Computed values

AlCdSiN3 in P2_1, #4, +1.5% biaxial strain in the (100) plane
functional: r2SCAN
elastic strain energy: 6.065 meV per atom
half-trace of the in-plane stress tensor (compression negative): 5.660 GPa

CaAuAgGeTe4 in I-4, #82
functional: PET-MAD-S 1.6 (machine-learned potential)
atomic volume: 34.0 Å³ per atom

Au2Nb in I4/mmm, #139
functional: r²SCAN+rVV10
atomic volume: 17.3 Å³ per atom
experiment: Au2Nb (P6/mmm): volume = 16.69 Å³/atom (diffraction)

SnHgS2 in R-3m, #166
functional: PBEsol
remark: without LO-TO splitting
highest Γ-point phonon frequency: 219 cm⁻¹

ThCdK2Te2S2 in P2/m, #10
functional: HSE06
remark: doubtful: it includes the strain energy of another functional's geometry
excess enthalpy over a mechanical mixture of P2/m K2CdThTe4 and P2/m K2CdThS4: -12.69 meV per atom

Al4Pd5Sc in P4/mmm, #123
functional: PBEsol
compression modulus: 157 GPa

InCo in Pm-3m, #221, on the lattice of RhIn
functional: HSE06
density of states within about 0.2 eV of the Fermi energy: 0.552 states/eV per atom
spin polarization near E_F: -73.58 %
maximum local spin moment: 1.779 μ_B

Bi3Sn2Ag in Cc, #9
functional: PBEsol
density of states within about 0.4 eV of the Fermi energy: 0.234 states/eV per atom

ordered FeTaTe0.5Se2.5 in Pm, #6
functional: rVV10
remark: not the ground state
compression modulus: 36 GPa

BiAlZn2O6 in R3, #146
functional: LDA
remark: doubtful: it includes the strain energy of another functional's geometry
heat of formation: -1.93 eV atom⁻¹

SnPdSc in F-43m, #216
functional: r2SCAN
crystal density: 6.938 g cm⁻³
mean NN distance: 2.759 Å
unit-cell parameter a: 6.371 Å
⟨d⟩ from the Pd site to its 8 NNs: 2.759 Å

AlSc2F9 in P-3m1, #164
functional: r²SCAN+D3(BJ)-ATM
total (electronic + ionic) dielectric constant: 6.4

WSc2Y4O12 in P1, #1
functional: PBEsol
VRH shear modulus G: 69.32 GPa
Young's modulus E in the Hill approximation: 180.9 GPa
maximum zone-centre vibrational frequency of the computational cell: 798.6 cm⁻¹
excess enthalpy over a mechanical mixture of R-3 Sc6WO12 and R-3 Y6WO12: 10.59 meV per atom
Poisson's ratio ν_H in the Hill approximation: 0.305
polycrystalline P-wave velocity: 6.585 km s⁻¹

Co2MnVTa2 in C2/m, #12
functional: optPBE-vdW
atomic volume: 13.4 Å³ per atom

HfBaAs2 in R-3m, #166
functional: r2SCAN
remark: without LO-TO splitting
highest Γ-point phonon frequency: 197 cm⁻¹

PdNiLaAs2 in I-4m2, #119
functional: rev-vdW-DF2
lowest optical phonon frequency at Γ (imaginary shown as negative): -34.06 cm⁻¹